Computed values

Within CHGNet 0.3.0 (machine-learned potential), HfZr2SnO8 (space group Amm2) (+0.5% biaxial strain in the (010) plane) is found to have a cell volume per atom of 11.7 Å^3/atom.

Within PET-OMat-S (machine-learned potential), C14 Laves phase CaLi2 (space group P6_3/mmc) (on the lattice of CaMg2) is found to have a bulk modulus B of 16 GPa.

TiTaGeSi3 (space group C2) was studied in PBE, where its formation enthalpy equals -0.44 eV/atom.

Within MEAM (force field), MnCo3 (space group Cmmm) is found to have a cell volume per atom of 11.3 Å^3/atom.

MgHgZnTe3 (space group P3m1) was studied in SevenNet-l3i5 (machine-learned potential), where its wavenumber of the lowest-lying optical phonon at the Brillouin zone centre (negative if imaginary) equals -47.23 cm-1.

Within PBEsol, ZrSiGe (space group F222) is found to have a near-Fermi-level density of states (DOS, window half-width ≈ 0.2 eV) of 0.335 states/eV per atom.

Within MACE-MPA-0 (machine-learned potential), Li2PbTa2O7 (space group I4/mmm) is found to have a formation enthalpy of -2.59 eV/atom.

Within PBE, β-GaAlO3 (space group C2/m) is found to have a formation enthalpy of -2.43 eV/atom.

Within HSE06@PBE, Ta3NbN4O4 (space group Cm) is found to have a computed minimum direct band gap of 3.584 eV.

Within GFN1-xTB (tight binding), WMoS2Se2 (space group P3m1) (+2.4% biaxial strain in the (0001) plane) is found to have a cell volume per atom of 19.1 Å^3/atom.

S (space group P3121) was studied in r2SCAN+D4, where its cell volume per atom equals 25.3 Å^3/atom. Experimentally, S (Fddd) has a volume of 25.76 Å³/atom (298 K, diffraction).

Nb5Si3 (space group P63/mcm) was studied in PBE, where its formation enthalpy equals -0.60 eV/atom. Measurements on Nb5Si3 (I4/mcm) find a formation enthalpy of -485.3 kJ/mol (298 K).

VGeSi (space group F222) was studied in MS2 (remark: doubtful: it includes the strain energy of another functional's geometry), where its formation enthalpy equals -0.25 eV/atom.

Within PET-OMat-S (machine-learned potential), hexagonal-diamond germanium (+3.6% biaxial strain in the (10-10) plane, other dimensions held) is found to have a wavenumber of the lowest-lying optical phonon at the Brillouin zone centre (negative if imaginary) of 59.34 cm-1.

Within SevenNet-l3i5 (machine-learned potential), rock-salt scandium monocarbide (remark: without LO-TO splitting) is found to have a highest Γ-point phonon frequency of 448 cm-1.

Within PBE+D3, Cs2FCl (space group R-3m) (+1.2% biaxial strain in the (0001) plane) is found to have a computed electronic band gap of 4.84 eV.

Within PET-OMat-S (machine-learned potential), Hf4ZnSn (space group C2/m) (-3% biaxial strain in the (001) plane) is found to have an E_strained − E_unstrained of 18.77 meV/atom and a mean in-plane normal stress in the tension-positive convention of -4.244 GPa.

CuAu-ordered Ga0.5Al0.5N (space group P-4m2) (-1.5% uniaxial strain along [001]) was studied in HSE06@PBE, where its computed electronic band gap equals 4.01 eV.

Within PBEsol, Cd2SbCl (space group P3m1) is found to have a mass density of 5.529 g cm⁻³, a mean distance to the closest neighbouring atom of 2.712 Å, a lattice parameter a of 4.354 Å, a c of 6.991 Å and an average Cd-site bond length (first coordination sphere) of 2.882 Å.

Within MACE-MPA-0 (machine-learned potential), VZr2N3 (space group I4/mmm) is found to have a Hill shear modulus of 110.3 GPa, an isotropic Young's modulus in the Voigt–Reuss–Hill (VRH) scheme of 286.5 GPa, a c11 of 399.2 GPa, a c12 of 170.7 GPa, a c13 of 150.0 GPa and a c33 of 398.7 GPa.

Within PBEsol, Ag2InScO4 (space group P-3m1) (+2% biaxial strain in the (0001) plane, other dimensions held) is found to have a computed electronic band gap of 0.76 eV.

rock-salt NaF (space group Fm-3m) was studied in SCAN, where its computed electronic band gap equals 7.21 eV. As measured, it has a band gap of 11.5 eV.

Within r2SCAN, MnAuFeO4 (space group Pnma) is found to have a net magnetic moment μ of 1.14 μB per atom.

AgCo2Ni (space group P4mm) was studied in WC, where its near-Fermi-level density of states (DOS, window half-width ≈ 0.2 eV) equals 1.047 states/eV per atom, its average v_F equals 2.851 10⁵ m/s, its spin polarisation near the Fermi level equals -65.94 % and its largest local spin magnetic moment μ_spin equals 1.727 μB.